Calculated properties

DFT (LDA) run on wakefieldite (YVO4) finished: formation energy = -3.38 eV atom⁻¹
PET-MAD-S 1.6+D3(BJ) (machine-learned potential) run on CsTaN2 [I-42d] finished: formation energy = -1.19 eV atom⁻¹
DFT-HSE06 run on AgCuIn2Se3S [P1, No. 1] finished: formation energy = -0.57 eV atom⁻¹
DFT (LDA) run on Ti2ZnNi3Al2 [P-4m2] finished: formation energy = -0.57 eV atom⁻¹
DFT-PBEsol run on BaMg2PAs [P3m1] finished: formation energy = -0.95 eV atom⁻¹
DFT-r2SCAN run on LaYCN2O2 [P3m1, No. 156] finished: formation energy = -2.35 eV atom⁻¹
DFT-r2SCAN run on Sr2PbO4 [Cmce, No. 64] finished: formation energy = -2.23 eV atom⁻¹ [observed: Sr2PbO4 (Pbam): formation enthalpy -1565 kJ/mol (powder, 298.15 K, isoperibol solution calorimetry in 6M HCl)]
PET-OMat-S (machine-learned potential) run on WRh4 [I4/m, No. 87] finished: formation energy = -0.15 eV atom⁻¹
DFT-r2SCAN run on bridgmanite (MgSiO3) [Pnma, No. 62] finished: formation energy = -2.87 eV atom⁻¹ [observed: formation enthalpy -3.0206 eV/atom (Mg-perovskite, 298 K)]
MACE-MPA-0 (machine-learned potential) run on Ca2NiCu [Amm2, No. 38] finished: formation energy = -0.14 eV atom⁻¹
rev-vdW-DF2 run on Li4Ag3AuS4 [C2/m] (remark: doubtful: it includes the strain energy of another functional's geometry) finished: formation energy = -0.78 eV atom⁻¹
MS-B86bl run on Y2Pd4SnSi3 [Amm2, No. 38] finished: formation energy = -0.90 eV atom⁻¹